First-principles data

monoclinic Zr2Sn3Se10 (space group No. 12), 2D sheet, 1-layer
functional: HSE12s
computed band gap: 1.3 eV

orthorhombic Ag2S3 (space group No. 43), (010) surface, 12.3 Å thick
functional: GGA-PBEsol
computed band gap: 1.3 eV

CsK2At3 (space group P-3m1), (10-10) surface, 18.1 Å film
functional: SCAN+rVV10
computed band gap: 2.6 eV

tetragonal Y2SbTe (space group No. 123), (110) surface, 18.3 Å thick
functional: HISS+SOC
computed band gap: 0.0 eV

LiHSe (space group Ama2)
functional: B3PW91
computed band gap: 4.1 eV

tetragonal CoPt2Cu (space group No. 123), (110) surface, 5.7 Å thick
functional: r²SCAN
computed band gap: 0.0 eV

tetragonal Mg3ZnSe4 (space group No. 121)
functional: SCAN+rVV10
computed band gap: 2.9 eV

rhombohedral MgHgZn2S4 (space group No. 160), (11-20) surface, 7.8 Å thick
functional: HSE
computed band gap: 2.9 eV

orthorhombic SrCO3 (strontium carbonate) (space group No. 40), (110) surface, 10.7 Å thick
functional: HISS
computed band gap: 6.6 eV

orthorhombic Pb3O4 (red lead) (space group No. 55), (100) surface, 17.0 Å thick
functional: GGA-PBEsol
computed band gap: 1.1 eV
experimental value: bulk Pb3O4 (red lead, P42/mbc): band gap 2.14 eV

trigonal CoPt (space group No. 164)
functional: GGA-PBEsol
computed band gap: 0.0 eV
experimental value: CoPt (P4/mmm): band gap 0 eV (metallic, no gap)

monoclinic LaAlTa2O8 (space group No. 3)
functional: GGA-PBEsol
computed band gap: 3.6 eV

tetragonal YScSn (space group No. 129), (101) surface, 7.7 Å thick
functional: r²SCAN+rVV10
computed band gap: 0.0 eV

tetragonal ScZr2Zn3 (space group No. 123), (101) surface, 12.4 Å thick
functional: HSE
computed band gap: 0.0 eV

W6Ag (space group R-3), (10-10) surface, 3.4 Å film
functional: mTASK
computed band gap: 0.0 eV

tetragonal Au3Cu2Ge (space group No. 123), (110) surface, 8.8 Å thick
functional: r²SCAN
computed band gap: 0.0 eV

orthorhombic MgTi4N5 (space group No. 71), (001) surface, 22.4 Å thick
functional: HSE
computed band gap: 0.0 eV

tetragonal BaZn2Si2 (space group No. 139), (100) surface, 6.7 Å thick
functional: HISS+SOC
computed band gap: 0.0 eV

VO2 (space group P-1), (010) surface, 5.0 Å film
functional: r²SCAN
computed band gap: 0.2 eV
experimental value: bulk VO2 (P-1): band gap 0.6 eV (infrared micro-reflectance and micro-ellipsometry)

tetragonal ZnAl2Se4 (zinc aluminum selenide) (space group No. 121), (101) surface, 14.6 Å thick
functional: sX-LDA
computed band gap: 2.6 eV
experimental value: bulk ZnAl2Se4 (I-4): band gap 3.52 eV (13 K, optical energy gap)

orthorhombic Ba4MgZn3Ge4 (space group No. 44)
functional: HSE
computed band gap: 0.0 eV

tetragonal Sc2ZrGa2 (space group No. 127), (101) surface, 12.3 Å thick
functional: HSE
computed band gap: 0.0 eV

LaAg2Al2 (space group I4/mmm), (100) surface, 4.5 Å film
functional: GGA-PBEsol
computed band gap: 0.0 eV

SrScHfPt2, (100) film, about 9 Å thick, with Au for the outermost Pt
functional: GGA-PBEsol
computed band gap: 0.0 eV

TiCo3 (space group I4/mmm)
functional: WC
computed band gap: 0.0 eV

cubic potassium cadmium fluoride (space group No. 221)
functional: GGA-PBEsol
computed band gap: 2.9 eV

cubic Au12Ge (space group No. 204), (001) surface, 11.5 Å thick
functional: HISS
computed band gap: 0.0 eV

Ag2Sn, (100) film, about 7 Å thick, with In for the outermost Sn
functional: HSE
computed band gap: 0.0 eV

tetragonal RhCo2Ni (space group No. 139)
functional: GGA-PBEsol
computed band gap: 0.0 eV

tetragonal Sr3PbTe4 (space group No. 123)
functional: N12-SX
computed band gap: 1.9 eV

Sr2PdCuAs4, (110)-oriented film, with a thickness of about 8 Å, orientation given in the ordered crystal's own axes
functional: optB88-vdW
computed band gap: 0.0 eV

monoclinic NiWO4 (nickel tungstate) (space group No. 14), (001) surface, 5.0 Å thick
functional: HSE
computed band gap: 3.9 eV
experimental value: bulk NiWO4 (wolframite, P2/c): band gap 2.97 eV